revTPSS gives In3AsSb2(010) (space group Imm2, #44) (13.5-Å-thick slab) a calculated band gap of 0.4 eV.
DFT-r2SCAN gives the Lu-Sc-Os compound LuScOs4 (space group P6_3mc, #186) a calculated band gap of 0.0 eV.
DFT-PBE predicts that a freestanding sheet of niobium tungsten selenide NbWSe4 (space group Pmmn, #59) (thickness of 2 layers) has a calculated band gap of 0.0 eV.
DFT (LDA) gives a freestanding sheet of TaPbPCl (space group P3m1, #156) (thickness of 2 layers) a calculated band gap of 0.0 eV.
r²SCAN+D3(BJ) gives wurtzite aluminum phosphide (space group P6_3mc, #186) a calculated band gap of 2.3 eV. In the lab, AlP (zincblende, F-43m) shows a band gap of 2.43 eV (300 K, indirect).
DFT-HSE06 gives wurtzite beryllium telluride(11-20) (12.0-Å-thick slab) a calculated band gap of 3.0 eV. Measurements on bulk BeTe (zinc blende, F-43m) find a band gap of 2.8 eV (300 K, indirect, optical reflection).
HSE06@PBE gives the (010) surface of MgZn2S3 (space group Cc) (17.2 Å film) a calculated band gap of 3.9 eV.
DFT (LDA) predicts that a freestanding sheet of Sn2SbS2I3 (space group Cmc2_1, #36) (thickness of 2 layers) has a calculated band gap of 0.8 eV. Experiment gives bulk Sn2SbS2I3 (Cmcm) a band gap of 1.5 eV (photoconductivity).
HSEsol gives GeSb2Se4 (space group R3m, #160) a calculated band gap of 0.4 eV.
DFT-HSE06 predicts that a freestanding sheet of HfSnS2Se2 (space group Pm, #6) (thickness of 2 layers) has a calculated band gap of 0.2 eV.
DFT-r2SCAN predicts that the beryllium mercury zinc telluride BeHgZnTe3 (space group Cm, #8) has a calculated band gap of 1.3 eV.
PBE0 gives ScAlO3 (space group R3c) a calculated band gap of 7.5 eV.
DFT-HSE06 gives a freestanding sheet of ThTe2I2 (space group C2/m, #12) (1 monolayer) a calculated band gap of 2.2 eV.
DFT-r2SCAN predicts that the (010) surface of MgSnO2 (space group P21/m) (3.5 Å film) has a calculated band gap of 2.2 eV.
DFT-PBE gives NaAlAsI(110) (space group Fmmm, #69) (11.7-Å-thick slab) a calculated band gap of 0.6 eV.
HSE06@PBE gives wurtzite indium phosphide(10-10) (space group P6_3mc, #186) (7.3-Å-thick slab) a calculated band gap of 1.8 eV. Experimentally, InP (P63mc) has a band gap of 1.42 eV (nanostructure, 300 K, photoluminescence).